First-principles data

Pt2Se3Te (P-3m1), under biaxial strain of +2% in the (0001) plane by r²SCAN+D3(BJ) → volume per atom 21.7 Å³ per atom
Sr2HfTiO6 (Pmm2), under biaxial strain of +3% in the (001) plane by DFT (PBEsol) → volume per atom 13.5 Å³ per atom
BaReH9 (P6_3/mmc) by DFT (PBE) → formation energy -0.27 eV per atom
VGeSn (Fdd2) by PW91 → electronic density of states near the Fermi level (within about 0.2 eV) 0.626 states/eV per atom, spin polarisation in the vicinity of the Fermi level 31.20 %, largest local magnetic moment (spin contribution) 0.661 μ_B
NiAl7 (P-6m2) by DFT (PBE) → electronic density of states near the Fermi level (within about 0.2 eV) 0.391 states/eV per atom
BaTiO3 (Amm2), under biaxial strain of -0.75% in the (010) plane by GLLB-SC (remark: doubtful) → hole effective mass (harmonic mean over directions) 1.485 mₑ
YAgSTe (Pmm2), under biaxial strain of -2% in the (001) plane by WC → calculated minimum direct band gap 0.491 eV
Ba3RhTaO7 (I4mm) by MACE-MPA-0 (machine-learned potential) → elastic stiffness coefficient c44 35.21 GPa
Cs2GeF6 (Fm-3m) by PET-MAD-S 1.6 (machine-learned potential) → formation energy -3.04 eV per atom
MgCdZn2Se4 (Pm), +0.8% biaxial strain in the (001) plane by DFT (PBE) → strain-induced change in total energy 0.736 meV atom⁻¹, average in-plane normal stress (+ tensile, − compressive) 0.653 GPa
Li2Co3Ni3C2 (P-4m2), on the lattice of Mg2Co3Ni3C2 by DFT (PBEsol) → average nearest-neighbor distance 2.024 Å, ⟨dNN⟩ (Li site, 12-fold coordination) 2.650 Å
zinc-blende AlN, under biaxial strain of +1% in the (111) plane by PBE0 → calculated minimum direct band gap 5.801 eV; vs measured: AlN (F-43m): smallest direct gap = 5.93 eV (film, spectroscopic ellipsometry)